With PBEsol, we obtain for hexagonal AlZr6Sn (space group P-6m2, no. 187) a density of electronic states g(E) within roughly 0.2 eV on either side of the Fermi level of 0.654 states/eV per atom.

With LDA, we obtain for Li2BiSbS4 (space group P2/m) a directional harmonic mean hole mass ⟨1/mh*⟩⁻¹ of 0.940 m_0.

Calculations on rhombohedral Y3InO6 (space group R3, no. 146) with MACE-MPA-0 (machine-learned potential) yield a B0 of 140 GPa.

With r2SCAN, we obtain for orthorhombic KBa2BiO5 (space group Immm, no. 71) a calculated electronic band gap of 2.02 eV.

With MACE-MPA-0 (machine-learned potential), we obtain for tetragonal TbRu2B2 (space group I4/mmm, no. 139) (cell parameters taken from TbFe2B2) (remark: without LO-TO splitting) a highest phonon wavenumber at q = 0 (without LO–TO splitting) of 524 cm^-1.

Calculations on orthorhombic WP (+2% [100] uniaxial strain, lateral dimensions fixed) with r2SCAN yield an electrical resistivity at 300 K of 44.5 μΩ cm. In experiments on unstrained WP (orthorhombic MnP-type (B31), Pnma), the resistivity is 40 μΩ cm (single crystal, 295 K, four-probe resistivity).

With SevenNet-l3i5 (machine-learned potential), we obtain for orthorhombic VRh (space group Cmmm, no. 65) (uniaxial strain ε = +1.6% along [001]) (remark: without LO-TO splitting) a highest phonon wavenumber at q = 0 (without LO–TO splitting) of 252 cm^-1.

With PET-MAD-S 1.6 (machine-learned potential), we obtain for tetragonal ZnGeP2 (space group P-4m2, no. 115) (+3% biaxial strain parallel to (001), zero out-of-plane strain) a strain energy of 18.40 meV atom⁻¹ and a mean in-plane stress σ∥ (positive = tensile) of 4.669 GPa.

With LDA, we obtain for rhombohedral Cd2Hg2ZnSe5 (space group R3m, no. 160) ((10-10)-plane biaxial strain: -1.2%) a strain energy of 1.661 meV atom⁻¹ and a mean in-plane stress σ∥ (positive = tensile) of -0.838 GPa.

Calculations on Ba2AsCl (space group R-3m) (on the lattice of Ba2PCl) with LDA (remark: doubtful) yield an ε∞ (isotropic average) of 7.513 and a direction-averaged n(0) of 2.741.

With r2SCAN, we obtain for tetragonal Ga2AsSb (space group P-4m2, no. 115) ((001)-plane biaxial strain: +1.5%) a volume per atom of 26.1 Å³/atom.

Calculations on chalcostibite CuSbS2 (+2.4% biaxial strain parallel to (100), zero out-of-plane strain) with HSE06 yield a calculated electronic band gap of 1.33 eV. Measurements on unstrained CuSbS2 (Pnma) find a band gap of 1.5 eV (approximate).

Calculations on Al4PAsSb2 (space group R3m) (+2.4% shear strain between [1-100] and [11-20]) with HSE06 (remark: without LO-TO splitting) yield a highest phonon wavenumber at q = 0 (without LO–TO splitting) of 428 cm^-1.

With HSE06, we obtain for La2Ag3Si (space group Pmm2) a ΔHf of -0.41 eV atom⁻¹.

With HISS, we obtain for monoclinic GaAlBiSb (space group Cc, no. 9) ([001]–[010] shear strain: +3%) a calculated electronic band gap of 0.80 eV.

With PBEsol, we obtain for WZ InP ([11-20]–[0001] shear strain: +3%) a calculated electronic band gap of 0.61 eV. Measurements on InP (P63mc) find a band gap of 1.42 eV (nanostructure, 300 K, photoluminescence).

With r2SCAN, we obtain for hexagonal LiSrP (space group P63/mmc, no. 194) a ΔHf of -1.16 eV atom⁻¹.

Calculations on tetragonal TaNbCo2Si2 (space group P-4m2, no. 115) with PBEsol yield a Hill shear modulus of 117.2 GPa, an E_Hill of 297.2 GPa, an elastic stiffness constant C11 of 370.5 GPa, an elastic stiffness constant C12 of 135.1 GPa and an elastic stiffness constant C13 of 136.4 GPa.

Calculations on rhombohedral In2Al5Sb4As3 (space group R3m, no. 160) with r2SCAN yield a ΔHf of -0.35 eV atom⁻¹.

Calculations on monoclinic TlZrS2Cl (space group P21/m, no. 11) with PET-OMat-S (machine-learned potential) yield a Debye temperature derived from elastic moduli of 189.2 K.

Calculations on hexagonal Ni3In2Sn (space group P6/mmm, no. 191) with PBEsol+DMFT yield a highest long-lived on-site d-electron moment in the paramagnetic (PM) phase of 0.062 μ_B, a largest unscreened (instantaneous) d-shell local moment of 0.978 μ_B and a quasiparticle mass renormalisation of 1.312.

With r2SCAN-L, we obtain for D019 Ti3In a density of electronic states g(E) within roughly 0.2 eV on either side of the Fermi level of 0.915 states/eV per atom.

With PBEsol, we obtain for Ba2AgPO6 (space group I4/m) a ΔHf of -1.91 eV atom⁻¹.

Calculations on hexagonal Ca2Cu2PAs (space group P-6m2, no. 187) with r2SCAN yield a ΔHf of -0.97 eV atom⁻¹.